ErZnAsSe (space group P4/nmm), (0 0 1)-oriented surface; r2SCAN; E_surf: 0.50 J m-2
SrPd2Zn2 (space group I4/mmm); r2SCAN; volumetric mass density: 7.28 g cm⁻³; ΔE vs. competing phases: 15 meV/atom; energy of cohesion: 3.17 eV/atom; DOS at the Fermi level: 0.33 per eV per atom
CaGe (space group Cmcm); r²SCAN+rVV10; volumetric mass density: 3.85 g cm⁻³; ΔE vs. competing phases: -49 meV/atom; energy of cohesion: 3.91 eV/atom; DOS at the Fermi level: 0.35 per eV per atom
Cs6MgO4 (space group P63mc); r²SCAN+rVV10; total magnetic moment per atom: 0.00 μB per atom
zinc blende BeS; HSE06; computed lowest direct bandgap: 6.78 eV
EuCuGa2 (space group Cmcm), (0 1 0)-oriented surface; RPBE (remark: relaxed again to a volume 9% larger than its try's); RPBE adsorption energy of C: 3.45 eV
rhombohedral perovskite LaAlO3; HSE06; computed lowest direct bandgap: 5.37 eV; vs measured: band gap 5.5 eV (rhombohedral perovskite, single crystal, 300 K, VUV optical absorption)
YHf3N4 (space group R-3m); r2SCAN; atomic volume: 12.2 Å³/atom
ordered Mg0.5Hg0.5SiAs2 (space group I-4); r2SCAN; G: 34 GPa; E-modulus: 86 GPa
α-Cd3P2; r²SCAN+rVV10; G: 24 GPa; E-modulus: 64 GPa; vs measured: Young's modulus 81 GPa (polycrystal, ultrasonic wave velocities)
In3CrF6 (space group Pmn21); r²SCAN+U (remark: the magnetic order is undecided); maximum magnetic moment on an individual atom: 2.40 Bohr magnetons; saturation magnetic polarisation Js: 0.19 T; min(E_non-FM) − EFM: 0.0 meV per magnetic atom
Cu8InGa7O16 (space group P1), (111) surface; r2SCAN; E_surf: 0.77 J m-2